Calculated properties

Mg3 Mn1 O4 (Pmmm), +0.8% (010) biaxial strain
functional: PBEsol
longest Mn–neighbour distance in the first coordination sphere: 2.200 Å
out-of-plane strain ε_⊥ for the (010) orientation: -0.624 %

Sn1 V2 (Cmcm)
functional: HSE06
remark: doubtful: it includes the strain energy of another functional's geometry
heat of formation: -0.1 eV/atom

Pu1 S1 (Pm-3m)
functional: PBEsol
net magnetic moment μ: 2.9 μ_B/atom

ordered Sn0.5Ge0.5Se0.5Te0.5 (R3m), +2% (10-10) biaxial strain
functional: LDA
atomic volume: 26 Å3/atom

Mn6PtPd (Fm-3m)
functional: r2SCAN
remark: doubtful
heat of formation: -0.2 eV/atom

Al1 Fe7 N2 (P4/mmm)
functional: SCAN
DOS within ~0.2 eV of E_F: 0.491 states/eV per atom
spin polarization ratio near the Fermi energy: -62.96 %
highest spin magnetic moment among all atomic sites: 3.081 Bohr magnetons

Sc2GeO5 (C2/c), +2% uniaxial strain along [010]
functional: HSE06
electron band mass: 0.65 m₀

Al5 Co1 Nb1 Ru5 (I-4m2)
functional: HSE06
DOS within ~0.4 eV of E_F: 0.326 states/eV per atom

Mn1 O6 Ra1 Te1 (P312), at a pressure of 6 GPa
functional: AK13
net magnetic moment μ: 0.3 μ_B/atom

C6H8O4 (P1)
functional: r2SCAN+D3(BJ)
remark: doubtful
directionally averaged hole effective mass (harmonic mean): 4.960 m₀

ordered In0.5Ga0.5S0.5Te0.5 (P3m1)
functional: LDA
atomic volume: 27 Å3/atom

Ce2 Ir3 Pd1 Si4 (P-4m2)
functional: PET-OMat-S (machine-learned potential)
atomic volume: 17 Å3/atom

Ga7AlTeSe7 (P3m1), -0.5% uniaxial strain along [1-100]
functional: HSE06+D3
atomic volume: 26 Å3/atom

Ti4PtNiAl6 (Imm2), -0.5% biaxial strain in the (001) plane
functional: PBEsol
computed energy gap: 0.0 eV

Cu5 Ni4 (I4/mmm)
functional: r2SCAN
compression modulus: 183 GPa

Gd2S3-type Y2O3
functional: PBEsol
electron band mass: 0.64 m₀

Au1 Ba6 Mg1 (I4/mmm)
functional: HSE06
elastic constant C33: 19.60 GPa
elastic constant C44: 8.29 GPa
polycrystalline Poisson's ratio ν (Hill average): 0.225
polycrystalline P-wave velocity: 2.312 km s⁻¹
transverse sound velocity v_t of the polycrystalline aggregate: 1.377 km s⁻¹
elastic Debye temperature θ_D: 121.9 K

KO2Cl (Cmcm)
functional: SevenNet-0 (machine-learned potential)
shear modulus (VRH average): 3.93 GPa
aggregate Young's modulus Y (VRH): 10.67 GPa
polycrystalline Poisson's ratio ν (Hill average): 0.357
polycrystalline P-wave velocity: 2.788 km s⁻¹
transverse sound velocity v_t of the polycrystalline aggregate: 1.314 km s⁻¹
elastic Debye temperature θ_D: 163.8 K

Ca4 Hf3 O11 Ti1 (Pm)
functional: HSE06
heat of formation: -3.2 eV/atom

C10H14N4O3 (P-1)
functional: TASK
computed energy gap: 3.2 eV

Sr2B2O5 (Immm)
functional: MACE-MPA-0 (machine-learned potential)
atomic volume: 16 Å3/atom
measured: Sr2B2O5 (P21/c): volume 13.58 Å³/atom (diffraction)

La8Pd2Se2S3O (C2/m), at 1.5 GPa
functional: PBEsol
atomic volume: 24 Å3/atom

Be1 Ga2 N4 Si1 (I-42m)
functional: mBJ
directionally averaged hole effective mass (harmonic mean): 0.649 m₀

ordered GaP0.25As0.25Sb0.5 (Amm2), at a pressure of 1.5 GPa
functional: HSE06
unit-cell parameter a: 4.104 Å
unit-cell parameter b: 8.209 Å
c lattice constant: 11.64 Å
density: 5.319 g/cc
average nearest-neighbor distance: 2.466 Å
minimum first-shell distance around Ga: 2.407 Å

Co3 Fe1 Pt1 (P21/m), +0.75% (001) biaxial strain
functional: PBEsol
atomic volume: 12 Å3/atom

Mn2Rh5Cu (I4/mmm)
functional: PET-OMat-S (machine-learned potential)
remark: not the ground state
shear modulus (VRH average): 100.9 GPa
aggregate Young's modulus Y (VRH): 252.0 GPa
largest normal-mode wavenumber at the simulation cell's Brillouin-zone center: 258.9 1/cm
polycrystalline Poisson's ratio ν (Hill average): 0.249
polycrystalline P-wave velocity: 5.358 km s⁻¹
transverse sound velocity v_t of the polycrystalline aggregate: 3.098 km s⁻¹

Al1 In1 N3 Sc1 (P3m1), ε_[0001] = +1.2%, uniaxial
functional: LAK
directionally averaged hole effective mass (harmonic mean): 0.620 m₀

Be1 Hg2 Te4 Zn1 (P-4m2)
functional: r2SCAN
atomic volume: 30 Å3/atom

CoAu3 (Pm-3m)
functional: r2SCAN
remark: not the ground state
DOS within ~0.2 eV of E_F: 0.330 states/eV per atom
average electron speed at the Fermi level: 7.755 10⁵ m/s
highest spin magnetic moment among all atomic sites: 2.063 Bohr magnetons

Mn1 Mo1 O4 (C2/c)
functional: HSE06
remark: not the ground state; doubtful
directionally averaged hole effective mass (harmonic mean): 1.676 m₀

ordered PdGeTe0.5Se0.5 (P21)
functional: PET-OMat-S (machine-learned potential)
remark: without LO-TO splitting
top zone-centre optical mode: 211 1/cm

H8N2ClF (F-43m), at 2.5 GPa
functional: r2SCAN
electron band mass: 0.44 m₀